DFT results

A (010) film of La3Pd3Ge (about 9 Å thick (on the ordered crystal's own axes), with Lu for the outermost La) was studied in DFT (PBEsol), where its work function equals 3.57 eV.
Within hybrid DFT (HSE06), Sr2CuGa(11-20) surface (R3m) (4.3 Å slab) is found to have a calculated band gap Eg of 0.00 eV.
Sr4Ir2CoPt (Pm) was studied in DFT (r2SCAN), where its density of states within about 0.4 eV of the Fermi energy equals 0.586 states/eV per atom, its DOS spin polarization near EF equals -30.18 % and its largest atomic spin magnetic moment equals 1.666 μ_B.
An O-for-F substitution in matlockite-type BaFI (P4/nmm) (sublattice concentration 1/8) was studied in HSEsol, where its calculated widest band gap in the vicinity of the Fermi level equals 3.350 eV, its calculated HOMO-LUMO energy gap ΔEHL equals 1.392 eV, its total magnetic moment per cell equals 1 μ_B and its largest atomic spin magnetic moment equals 0.682 μ_B.
Within DFT (PBEsol), a Ta-for-Cr substitution in A15 Cr3Ir (sublattice concentration 1/24) is found to have a density of states within about 0.4 eV of the Fermi energy of 1.347 states/eV per atom.
A neutral As-on-Se antisite defect in AsSeCl (C2/m) (relative to the pure elements, supercell of 36 atoms) was studied in PET-OMAD-S+D3(BJ) (machine-learned potential), where its formation energy E_f equals 0.74 eV.
Within DFT (LDA), the (110) surface of MnPt2Al (P4/mmm) (16.1 Å film) (remark: not the ground state) is found to have a density of states within about 0.2 eV of the Fermi energy of 0.528 states/eV per atom, a DOS spin polarization near EF of -29.24 % and a largest atomic spin magnetic moment of 3.935 μ_B.
Within r2SCANh, Ga6AlInAs7Sb (Cm) (remark: doubtful: it includes the strain energy of another functional's geometry) is found to have an E_mix (ref. Ga6Al2As7Sb and Ga6In2As7Sb, both Cm) of 2.264 meV atom⁻¹.
A neutral Ni-site vacancy (3-fold site) in Fe3Ni20B6 (Fm-3m) (29-atom supercell) was studied in DFT (PBEsol), where its density of states within about 0.4 eV of the Fermi energy equals 0.799 states/eV per atom, its DOS spin polarization near EF equals -25.25 %, its total magnetic moment per cell equals 12.1 μ_B and its largest atomic spin magnetic moment equals 3.190 μ_B.
Within DFT (PBEsol), a neutral H interstitial defect in Ba2Sr3Ga5Sn (P-6m2) (relative to the pure elements, supercell of 33 atoms) is found to have a formation energy E_f of -0.05 eV.
Within hybrid DFT (HSE06), the (100) surface of Ga5PAs2Sb2 (I-4m2) (8.2 Å film) is found to have an average nearest-neighbor distance ⟨dNN⟩ of 2.461 Å, a slab thickness between the outermost nuclei of 7.248 Å and a minimum distance between any two atoms of 2.335 Å.
CuCoS2(11-20) surface (R-3m) (11.6 Å slab) was studied in r2SCAN+rVV10, where its ionisation energy equals 5.64 eV.
Within DFT (r2SCAN), a (010)-oriented film of NiCu2Al2 (thickness ≈ 7 Å, indexed as {001} in the underlying tetragonal cell, In substituted for the outermost Al) (remark: doubtful) is found to have a density of states within about 0.2 eV of the Fermi energy of 0.406 states/eV per atom.
Within DFT (r2SCAN), a neutral P-site vacancy in Y3PBi2 (P-3m1) (relative to the pure elements, supercell of 24 atoms) is found to have a formation energy E_f of 4.28 eV.
Within hybrid DFT (HSE06), a Cu-for-Sn substitution in Sr2SnO4 (Cmce) (sublattice concentration 1/4) is found to have a calculated widest band gap in the vicinity of the Fermi level of 2.595 eV, a calculated HOMO-LUMO energy gap ΔEHL of 1.122 eV, a total magnetic moment per cell of 1 μ_B and a largest atomic spin magnetic moment of 0.586 μ_B. Measurements on undoped Sr2SnO4 (Cmce) find an optical gap of 4.6 eV (roughly, at an unstated temperature, by optical absorption).
Sc4Hf3TaN8 (R-3m) was studied in SOGGA, where its density of states within about 0.4 eV of the Fermi energy equals 0.257 states/eV per atom.